First-principles data

In5P3As2 [I-4m2]; PBEsol; elastic Debye temperature 268.9 K
Y2ZnSi [Amm2]; HSE06; density of states within about 0.2 eV of the Fermi level 0.685 states/eV per atom; mean Fermi velocity 2.842 10⁵ m/s
PtZn3 [P4/mmm]; PET-OMat-S (machine-learned potential); volume 14.9 Å³/atom
rhombohedral Ta-Nb-V-Al compound Ta3NbV6Al2 [R3m]; PBEsol; formation energy -0.14 eV/atom
CsCl-type NH4Cl [P-43m]; r2SCAN; lattice constant a 3.831 Å; density 1.580 g/cm³; mean distance to the nearest neighbour 1.241 Å; mean distance from Cl to its 4 nearest neighbours 2.286 Å; vs experiment: NH4Cl (cubic, Pm-3m): density = 1527 kg/m³ (293 K)
YLaSi2 [Amm2]; PBEsol; formation energy -0.82 eV/atom
rutile (TiO2); r2SCAN; volume 10.4 Å³/atom; vs experiment: volume = 10.41 Å³/atom (diffraction)
PbAg2Se2 [I4/mmm]; MS2 (remark: doubtful: the gap is so narrow that the bands may be inverted); hole mass (harmonic mean over directions) 0.235 m_e